Computed values

| formula | symmetry | system | experiment | method | remark | result |
|---|---|---|---|---|---|---|
| ordered In<sub>0.2</sub>Al<sub>0.8</sub>As<sub>0.8</sub>Sb<sub>0.2</sub> | Imm2, no. 44 | - | - | DFT-r2SCAN | - | formation energy from the elements -0.48 eV atom⁻¹ |
| CaMoO<sub>4</sub> | I4<sub>1</sub>/amd, no. 141 | - | CaMoO4 (powellite, tetragonal, I41/a): refractive index = 1.974 (at 589 nm) | HSE06+BSE | - | binding energy of the lowest Q = 0 exciton 2.067 eV; energy of the lowest optically active exciton 3.510 eV; 589 nm refractive index with excitonic contributions included 1.930 |
| La4Pt4SbP3 | Imm2 | - | - | DFT-r2SCAN | - | volume 22.4 Å^3/atom |
| P2O3 | Fdd2 | - | P2O3 (P21/m): volume = 16.60 Å³/atom (diffraction) | DFT-r2SCAN | - | volume 17.3 Å^3/atom |
| Ga<sub>4</sub>Al<sub>2</sub>AsSb<sub>5</sub> | P3m1, no. 156 | - | - | SevenNet-0 (machine-learned potential) | - | Hill shear modulus 17.84 GPa; Hill-averaged Young's modulus 47.29 GPa; elastic constant C<sub>11</sub> 70.60 GPa; elastic constant C<sub>12</sub> 33.38 GPa; elastic constant C<sub>13</sub> 31.14 GPa; elastic constant C<sub>33</sub> 73.53 GPa |
| KSrP | F-43m, no. 216 | - | - | QSGW | - | theoretical bandgap 2.55 eV |
| Ag<sub>2</sub>CdSnS<sub>4</sub> | Pm, no. 6 | +3% uniaxial strain along [100] | - | r2SCAN+rVV10 | - | E<sub>strained</sub> − E<sub>unstrained</sub> 3.537 meV/atom; uniaxial stress σ (positive in tension) 1.590 GPa |
| LuHfZr<sub>2</sub> | Cmmm, no. 65 | - | - | DFT-HSE06 | - | theoretical bandgap 0.00 eV |
| BeMn<sub>3</sub>Te<sub>4</sub> | P3m1, no. 156 | on the lattice of BeCd3Te4 | - | r2SCAN+rVV10 | - | net magnetization 1.88 μB/atom |
| ordered In<sub>0.5</sub>Al<sub>0.5</sub>Te | I4/mcm, no. 140 | - | - | DFT-HSE06 | - | formation energy from the elements -0.48 eV atom⁻¹ |
| LaZnInGa2 | Imm2 | - | - | PET-OMAD-S (machine-learned potential) | - | Hill shear modulus 20.43 GPa; Hill-averaged Young's modulus 55.43 GPa; Poisson's ratio (Voigt–Reuss–Hill average) 0.357; polycrystalline longitudinal sound velocity 3.543 km s⁻¹; S-wave velocity of the polycrystalline material 1.671 km s⁻¹; θ<sub>D</sub> from the mean sound velocity 203.5 K |
| TaPt<sub>2</sub>SSe<sub>5</sub> | P3m1, no. 156 | - | - | r2SCAN+D3(BJ) | - | minimum optical phonon frequency ω<sub>min</sub> at the Γ point (imaginary modes negative) 20.01 cm^-1 |
| Ag2ZnSiS4 | Pc | -3% uniaxial strain along [001], other dimensions held | unstrained Ag2ZnSiS4 (Pc): optical gap = 3.28 eV (at an unstated temperature, by diffuse reflectance spectroscopy) | DFT-r2SCAN | - | theoretical bandgap 2.36 eV |
| ordered InP<sub>0.6</sub>As<sub>0.2</sub>Sb<sub>0.2</sub> | Cm, no. 8 | - | - | DFT-r2SCAN | - | direction-averaged hole mass m<sub>h</sub> (harmonic mean) 0.081 m_e |
| TiCrIr6 | P4/mmm | - | - | DFT (LDA) | - | theoretical bandgap 0.00 eV |
| Hf4RhZn | P4/mmm | +3% biaxial strain in the (001) plane, other dimensions held | - | MACE-MPA-0 (machine-learned potential) | without LO-TO splitting | highest phonon wavenumber at q = 0 (without LO–TO splitting) 143 cm^-1 |